PtTiSe3Te (Pm), two-dimensional (2D) nanosheet, 2 layers by r2SCAN+rVV10 (remark: doubtful) → E_vac − E_CBM 5.02 eV
Ni3Pd2 (I4/mmm) by PBE → unit cell dimension a 2.679 angstrom, unit-cell edge length c 17.82 angstrom
FeOCl-type HfNCl by optB88-vdW → computed smallest direct gap 2.352 eV; vs observed: HfNCl (R-3m): smallest direct gap 4.0 eV (powder, optical spectroscopy)
B27 TiSi (001) surface, 4.9 Å film by LDA → surface formation energy 2.79 J m-2
Pt (001) surface (Fm-3m), 4.0 Å film by r2SCAN → computed E_g 0.00 eV; vs observed: bulk Pt (Fm-3m): band gap 0 eV (a metal, no gap)
InGa3Al2N6 (P3m1), Mn substituting for Al (site 2 of 2), 1 in 6 by LDA (remark: doubtful: it includes the strain energy of another functional's geometry) → energy of substitution 3.99 eV
Sc2FeCoRh2 (C2/m) by PET-OMat-S (machine-learned potential) → mean atomic volume 15.3 Å^3/atom
Si4C (11-20) surface (R3m), 3.5 Å film by PET-OMat-S (machine-learned potential) → surface formation energy 0.66 J m-2
ZrWSi2 (010) surface (Pmc21), 15.0 Å film by PBE → average nearest-neighbour interatomic distance 2.531 angstrom, film thickness t from the outermost nuclear positions 13.91 angstrom, minimum distance between any two atoms 2.402 angstrom
BaSrH4 (101) surface (P4/mmm), 14.1 Å film by PBE → ionization potential 4.03 eV
fcc Rh (111) surface, 6.6 Å film by vdW-DF-C09 → surface formation energy 2.77 J m-2
ZrTa4C5 (R-3m), neutral C vacancy (site 3 of 3), 40-atom cell, from the pure elements by PBEsol → formation energy E_f 0.53 eV
GaIn3P4 (Cm), neutral point defect V_In (site 1 of 3), 32-atom cell, from the pure elements by PBEsol (remark: doubtful) → formation energy E_f 3.90 eV
YLaO3 (11-20) surface (P3m1), 5.7 Å film by HSE06@PBE → ionization potential 5.02 eV
RuMgN2 (11-20) surface (R3m), 6.5 Å film by r2SCAN+rVV10 → electronic DOS in a window of about ±0.2 eV centered on the Fermi energy 0.411 states/eV per atom
Ni2Co (0001) surface (P-3m1), 6.0 Å film by r2SCAN → electronic DOS in a window of about ±0.2 eV centered on the Fermi energy 0.880 states/eV per atom, spin polarisation near the Fermi level -67.74 %, largest on-site spin moment 1.907 μ_B
TiSnBa2O6 (Amm2) by PBE → computed maximum bandgap in the neighbourhood of the Fermi energy 1.982 eV, computed energy of the lowest unoccupied state relative to the highest occupied state 1.982 eV
Au2Cs2Br3Cl3 (Fmm2) by PBE → mean atomic volume 35.2 Å^3/atom
beta-PtI2 by RPBE (remark: doubtful: it includes the strain energy of another functional's geometry) → E_form -0.12 eV per atom; vs observed: PtI2 (phase not stated): formation enthalpy -16.7 kJ/mol (298 K)
ZrCdY2O6 (P21/c) by PBE → mean atomic volume 14.1 Å^3/atom
AlGaNP (11-20) surface (P3m1), 10.6 Å film by RPBE → E_vac − E_CBM 4.31 eV
SnSi5C6 (P3m1), neutral point defect V_Si (site 5 of 5), 36-atom cell, from the pure elements by PBE → formation energy E_f 7.00 eV
AlGa2Ta, (100) surface slab, about 8 Å thick, with In for the outermost Al by PBE → electronic DOS in a window of about ±0.2 eV centered on the Fermi energy 0.536 states/eV per atom
SrPd2As2 (I4/mmm), Sn substituting for As, 1 in 10 by r2SCAN → energy of substitution 0.27 eV